crystal  space group  system  functional  remark  calculated lowest direct band-gap energy E_dir [eV]  expt.
trigonal Zn₆S₅Se  P3m1  -  PBE  -  1.667  -
rhombohedral GeBi₂Se₂Te₂  R3m  -  HSE06  doubtful: the step to a band edge, which was taken from another method's bands, may not hold here  0.280  -
rhombohedral ordered Mg₀.₅Zn₀.₅O  R3m  -0.8% equibiaxial strain in (0001)  HSE06@PBE  -  3.364  Mg0.5Zn0.5O (alloy, P63mc): band gap = 4.5 eV (film)
hexagonal LaAgO₂  P6₃/mmc  -  PW91  -  2.953  -
β-tin(IV) nitride  -  -  PBE  -  0.159  Sn3N4 (γ, spinel, Fd-3m): band gap = 1.55 eV
tetragonal Ba₈As₄OH₂  I4/mmm  with the lattice vectors of Ba₈Sb₄OH₂  PBEsol  -  0.727  -
antifluorite potassium telluride  -  applied [001]–[110] shear of +5.4%  HSE06@PBE  -  2.787  -
rhombohedral rubidium monoxide (Rb₂O)  R-3m  -  GW (G0W0 from PBE)  -  0.754  -
orthorhombic ordered W₀.₅Mo₀.₅O₃  Amm2  applied [100]–[010] shear of +1.2%  GW (G0W0 from PBE)  -  2.418  -
lithium bromide (LiBr)  -  ultrathin sheet, +0.8% equibiaxial in-plane strain  HSE06@PBE  -  6.508  -
ferroelectric LN  R3c  [11-20] axis strained uniaxially by +0.8%  HSE06  -  4.881  unstrained LiNbO3 (R3c): smallest direct gap = 4.3 eV (single crystal, 298 K, direct transition)
Zn2SSe  Cm  -  LDA  -  1.787  -
delafossite YCuO₂  R-3m  -  PBE0  -  4.990  -
monoclinic H₂YGaO₄  Pm  -  GLLB-SC  -  5.939  -
orthorhombic CaCdAsI  Pmm2  1 GPa  HSE06@PBE  -  2.072  -
trigonal LaYSc₂O₆  P-3m1  -1.5% equibiaxial strain in (0001)  PBE0  -  5.649  -